DFT results

[r2SCAN+SOC] Zn3GaN (space group Pm-3m): density of states within about 0.2 eV of the Fermi level = 0.417 states/eV per atom
[PBEsol] FeZnTe2 (space group P-4m2): formation energy = -0.02 eV/atom
[HSE06@PBE] ordered Hg0.25Cd0.75S0.5Se0.5 (space group P3m1): calculated band gap = 1.13 eV
[PBE] GaSb (space group R-3m): elastic constant C44 = 24.68 GPa, Poisson's ratio (Hill average) = 0.242, Vickers hardness (empirical estimate) = 3.976 GPa, longitudinal speed of sound in a polycrystal = 3.875 km/s, transverse speed of sound in a polycrystal = 2.261 km/s, elastic Debye temperature = 238.0 K; vs experiment: GaSb (F-43m): Knoop hardness = 4.41 GPa, longitudinal speed of sound = 4.3 km/s, transverse speed of sound = 2.52 km/s; GaSb (ZnS type, F-43m): Debye temperature = 270 K; GaSb (zincblende, F-43m): Poisson's ratio = 0.31
[rigid-ion Morse (force field)] ordered ZrGe0.5Si0.5O4 (space group I-4), (110)-plane biaxial strain: +3%, cell clamped out of plane: energy relative to the unstrained cell = 29.48 meV/atom, mean in-plane stress, positive in tension = 13.88 GPa
[LDA] AgIn (space group P3m1), +1.6% uniaxial strain along [0001], other dimensions held: mean Fermi velocity = 9.067 10⁵ m/s
[r²SCAN] ordered MgSn0.5Si0.5O3 (space group R3): volume = 9.9 Å³/atom
[SevenNet-l3i5 (machine-learned potential)] Fe3Si (space group Pm-3n): volume = 11.3 Å³/atom; vs experiment: Fe3Si (Fm-3m): volume = 11.24 Å³/atom (diffraction)
[GW (G₀W₀@LDA)] GaP: calculated smallest direct gap = 2.646 eV; vs experiment: smallest direct gap = 2.78 eV (zincblende, 300 K)
[PBE+D3(BJ)] InTe (space group P-6m2): calculated smallest direct gap = 0.220 eV; vs experiment: InTe (tetragonal TlSe-type, I4/mcm): band gap = 0.4 eV (77 K, scanning tunnelling spectroscopy)
[optB88-vdW] Ge2BiSbS5 (space group R3m): volume = 24.6 Å³/atom
[PBEsol] Ti2AgCu (space group P4mm): density of states within about 0.2 eV of the Fermi level = 0.584 states/eV per atom, mean Fermi velocity = 3.738 10⁵ m/s